Simulation summary

Hf₂GeAsS₄(0001) surface in P-3m1, No. 164 by r2SCAN → surface energy γ 0.03 J/m²
NiCo₃Mn₂Ta₂Sb₄ in C2, No. 5 by r2SCAN → theoretical density 9.59 g cm⁻³, formation energy ΔE_cp relative to the most competing phases 17 meV/atom, cohesion energy 4.58 eV atom⁻¹, DOS(E_F) 0.27 per eV per atom
vanadium in Pm-3m, No. 221, no spin by r2SCAN → heat of formation 0.05 eV atom⁻¹
Ti4Au4N3 in P-6m2 by r2SCAN → modulus of rigidity (G) 68 GPa, modulus of elasticity 182 GPa
Ag₂Lu₂Ba₃O₅Te₂ in I4/mmm, No. 139 by TASK → TASK-calculated energy separation between the lowest direct gap and the fundamental gap 0.00 eV
RbI in Cmcm by r2SCAN+rVV10 → theoretical electronic band gap 4.21 eV [observed: RbI (rocksalt, Fm-3m): band gap = 6.1 eV]
Al₂GaN₃ in Cmc2₁, No. 36, interstitial H atom by r2SCAN → interstitial hydrogen binding energy -2.88 eV, relaxation volume Ω_rel of an interstitial hydrogen atom 8.4 Å3, change in total cell magnetisation on addition of one hydrogen atom 1 Bohr magnetons
RhZr2Te6 in R-3m by r2SCAN → magnetic moment per atom 0.00 μ_B/atom
Pd3Zn in Pm-3m by r2SCAN → bulk elastic modulus 171 GPa
Ir₂MgO₆ in P321, No. 150 by r2SCAN → maximum local magnetic moment 0.53 Bohr magnetons, saturation magnetization 0.00 T, absolute DOS spin polarization at E_F 0.00 %, energetic preference for ferromagnetism over the lowest-lying alternative ordering -14 meV per magnetic atom
YBaHO₂ in P3₂21, No. 154 by DD-r2SCANH with spin-orbit coupling → offset of the lowest direct gap above the band gap computed with DD-r²SCANH 0.28 eV
LiZn6RuMo16O56 in P1, (010) surface by r2SCAN → surface energy γ 0.16 J/m²
CdZnS2 in Cmmm by r2SCAN+rVV10 → magnetic moment per atom 0.00 μ_B/atom
Nb₃BiAg₃Na₉O₁₆ in R3m, No. 160 by r2SCANh → theoretical electronic band gap 1.37 eV
Ga₃NiLa in Pmma, No. 51, no spin by r2SCAN → volume per atom 19.1 Å³/atom
TaMgLaCaO₆ in Pc, No. 7 by r2SCAN → bulk elastic modulus 154 GPa
B2 RuTi in Pm-3m, No. 221 by r2SCAN → weighted surface energy of the Wulff shape 2.92 J/m², fraction of the Wulff shape covered by the predominant {hkl} family 46 %, particle flatness (Wulff model) 1, Wulff shape elongation 1, sphericity of the equilibrium crystal shape 0.97, formation energy of a 5-nanometer particle -0.515 eV atom⁻¹
MoNb₁₀PdSr₈Tl₄O₄₀ in P4/m, No. 83 by r2SCANh → heat of formation -2.76 eV atom⁻¹
Ni₈LiSi₈Te₈ in R-3m, No. 166 by r2SCAN → heat of formation -0.28 eV atom⁻¹
Sn₂Cs₂O₃ in I2₁3, No. 199 by r2SCAN → theoretical direct gap E_g^dir 1.82 eV
LiCuMgSiS4 in I-4 by r2SCAN → modulus of rigidity (G) 25 GPa, modulus of elasticity 66 GPa
ZrSn3O8 in P21212 by PBEsol → magnetic moment per atom 0.00 μ_B/atom
Al₃GaGe₂SbAs₃(11-26) surface in R3m, No. 160 by r2SCAN → surface energy γ 0.81 J/m²
Pb₆LaCa in Fm-3m, No. 225 by r2SCAN → modulus of rigidity (G) 16 GPa, modulus of elasticity 44 GPa